Simulation summary

Within r²SCAN, scheelite-type barium tungstate in I41/a is found to have an average volume per atom of 17.0 Å³ per atom.
Within PBEsol, Cs2Ge3S8Zn in P21/c is found to have a length of lattice vector a of 7.229 Å, a unit cell dimension b of 16.843 Å, a c-axis lattice parameter of 14.997 Å and a unit-cell angle β of 121.65 degrees.
Within vdW-DF3-opt2, marcasite-type osmium diantimonide is found to have a length of lattice vector a of 5.989 Å, a unit cell dimension b of 6.737 Å and a c-axis lattice parameter of 3.237 Å. In experiments on it, a = 5.938, b = 6.696, c = 3.204 Å (298 K, diffraction, on the paper's own axes).
Within r²SCAN+D4, wakefieldite (yttrium orthovanadate) (remark: the highest of several in any direction) is found to have a Γ-point LO phonon wavenumber of 973 cm^-1.
Within LAK, GdAlO3 perovskite in Pnma is found to have an average volume per atom of 10.6 Å³ per atom. In experiments on it, the volume is 10.38 Å³/atom (295 K, diffraction).
low-temperature germanium disulfide in Fdd2 was studied in B3LYP (remark: it relaxed far from the starting structure), where its length of lattice vector a equals 11.116 Å, its unit cell dimension b equals 23.290 Å and its c-axis lattice parameter equals 8.588 Å. In the lab, it shows a = 11.66, b = 22.34, c = 6.86 Å (diffraction, on the paper's own axes).
Within RPBE, beryllium silicate (Be2SiO4) in R-3 is found to have a rigidity modulus μ of the isotropic aggregate of 94.3 GPa, an isotropic Young's modulus of 238 GPa, an isotropic Poisson ratio ν of 0.261, an elastic tensor component C11 of 295 GPa, an elastic tensor component C12 of 119 GPa and an elastic tensor component C13 of 77.7 GPa. In the lab, it shows a shear modulus of 98.9 GPa (phenacite, single crystal, 298 K, isotropic average), a C11 of 341.9 GPa, a C12 of 148 GPa (phenacite, single crystal, 298 K) and a C13 of 136 GPa (phenacite, single crystal, 298 K).
Within r²SCAN, beta-yttrium fluoride is found to have a heat of formation of -4.49 eV/atom. In experiments on it, the formation enthalpy is -1718.8 kJ/mol (298 K).
spinel cadmium ferrite in Fd-3m (geometry: r2SCAN+U) was studied in HISS, where its calculated smallest valence-to-conduction band separation at the same k-point equals 4.41 eV. Experiment gives CdFe2O4 (alloy, Fd-3m) a smallest direct gap of 2.1 eV (film, 130 nm, optical absorption).
Within optB88-vdW, La10OSe14 in I41/acd is found to have a length of lattice vector a of 15.979 Å and a c-axis lattice parameter of 21.135 Å. As measured, it has a = 15.888, c = 21.014 Å (153 K, diffraction).
Within vdW-DF3-opt2, NaI in Fm-3m is found to have a length of lattice vector a of 6.411 Å. Experimentally, it has a = 6.46 Å (rock-salt (B1), 298 K).
monoclinic gallium(III) sulfide was studied in HSE06+D3, where its heat of formation equals -0.81 eV/atom. Measurements on it find a formation enthalpy of -122.8 kcal/mol (298 K).
BaH2 in Pnma was studied in r²SCAN, where its average volume per atom equals 18.7 Å³ per atom. Measurements on it find a volume of 18.54 Å³/atom (diffraction).
Within r²SCAN+D4, chalcopyrite zinc tin arsenide is found to have an average volume per atom of 25.0 Å³ per atom. Measurements on ZnSnAs2 (I-42d) find a volume of 25.04 Å³/atom (diffraction).
Within r²SCAN+D3, K2EuGeSe5 in P21/c is found to have an average volume per atom of 28.4 Å³ per atom. As measured, it has a volume of 29.22 Å³/atom (167 K, diffraction).
Within r²SCAN0, Al3Pd2Sm in P6/mmm is found to have a Debye characteristic temperature of 413 K.